Computed values

crystal & space group & method & remark & E$_{f}$ [eV/atom] & observed \\
\hline
orthorhombic RuAuAg$_{2}$ & Pmm2 & PET-OMat-S (machine-learned potential) & - & 0.34 & - \\
orthorhombic ordered Sn$_{0.1}$Ge$_{0.9}$ & Imm2 & DFT (r2SCAN) & - & 0.02 & - \\
trigonal ordered In$_{0.5}$Ga$_{0.5}$As & P3m1 & MACE-MPA-0 (machine-learned potential) & - & -0.27 & - \\
trigonal Sc$_{2}$InGaO$_{6}$ & P$\bar{3}$m1 & SevenNet-l3i5 (machine-learned potential) & - & -2.45 & - \\
tetragonal SrMnSi$_{2}$ & I4/mmm & DFT (LDA) & - & -0.20 & - \\
ScAgO2 & R3m & SevenNet-l3i5+D3(BJ) (machine-learned potential) & - & -2.22 & - \\
hexagonal InBN$_{2}$ & P$\bar{6}$m2 & rev-vdW-DF2 & - & 0.97 & - \\
ZrSi2C3 & P63mc & rSCAN & doubtful: it includes the strain energy of another functional's geometry & -0.13 & - \\
orthorhombic GeTeO$_{4}$ & Cmmm & DFT-PBEsol & - & -1.24 & - \\
hexagonal La$_{5}$Sb$_{3}$ & P6$_{3}$/mcm & r2SCAN+D3(BJ) & doubtful: it includes the strain energy of another functional's geometry & -1.19 & formation enthalpy = -853.7 kJ/mol (300 K, direct-reaction isoperibol calorimetry) \\
CdMgTe2 & P3m1 & DFT (LDA) & - & -0.55 & - \\
monoclinic Ga$_{2}$Al$_{2}$N$_{3}$P & Pm & MS2 & doubtful: it includes the strain energy of another functional's geometry & -0.65 & - \\
YLuAl2O6 & P21/c & DFT (r2SCAN) & - & -3.42 & - \\
cubic Li$_{2}$AuSn & F$\bar{4}$3m & DFT (r2SCAN) & - & -0.56 & - \\
trigonal TiSi$_{5}$C$_{6}$ & P3m1 & MACE-MPA-0 (machine-learned potential) & - & -0.21 & - \\
Ga5In3N8 & P3m1 & r2SCAN+SOC & - & -0.37 & - \\
orthorhombic Ga$_{2}$AlBAs$_{4}$ & Pmm2 & r2SCAN+D4 & doubtful: it includes the strain energy of another functional's geometry & 0.25 & - \\
monoclinic Pb$_{2}$Si$_{2}$Se$_{3}$Te$_{3}$ & Cm & vdW-DF-cx & doubtful: it includes the strain energy of another functional's geometry & -0.14 & - \\
NdAu2Ge2 & I4/mmm & DFT-PBEsol & - & -0.59 & - \\
cubic La$_{2}$ScInO$_{6}$ & Fm$\bar{3}$m & SevenNet-l3i5 (machine-learned potential) & - & -2.77 & - \\
rock-salt HgS & Fm-3m & r2SCAN+D4 & doubtful: it includes the strain energy of another functional's geometry & -0.11 & HgS (cinnabar, P3121): formation enthalpy = -13.9 kcal/mol, or -0.301 eV/atom (red form) \\
orthorhombic SiPBr & Ima2 & PBE+D3(BJ) & - & -0.08 & - \\
hexagonal silicon carbide & P6$_{3}$/mmc & DFT-PBEsol & - & 0.43 & SiC (3C, F-43m): formation enthalpy = -0.325 eV/atom (298 K) \\
vacancy-ordered double perovskite Rb2TiCl6 & Fm-3m & DFT-PBEsol & - & -1.88 & formation enthalpy = -2.048 eV/atom (powder, 298.15 K, National Bureau of Standards evaluation of solution calorimetry and decomposition pressures) \\
hexagonal manganese phosphide & P6$_{3}$/mmc & LAK & doubtful: it includes the strain energy of another functional's geometry & -0.30 & MnP (B31, Pnma): formation enthalpy = -113 kJ/mol, or -0.5856 eV/atom (298 K) \\
orthorhombic TlAlPAs & Pmm2 & PBEsol+D3 & - & -0.15 & - \\
orthorhombic Li$_{2}$BaSi$_{4}$ & Ima2 & DFT-PBE & - & -0.22 & - \\
hexagonal Hf$_{6}$AlSiC$_{4}$ & P$\bar{6}$m2 & DFT (r2SCAN) & doubtful: it includes the strain energy of another functional's geometry & -0.99 & - \\
trigonal B$_{2}$NSb & P3m1 & DFT (r2SCAN) & - & 0.80 & - \\
Mg5Se4Te & I-4m2 & DFT (r2SCAN) & - & -1.38 & - \\
rhombohedral NiAgCu$_{2}$ & R3m & DFT-PBE & doubtful: it includes the strain energy of another functional's geometry & 0.17 & - \\
trigonal Pt$_{2}$ZnSe$_{3}$ & P$\bar{3}$m1 & DFT (LDA) & - & -0.39 & - \\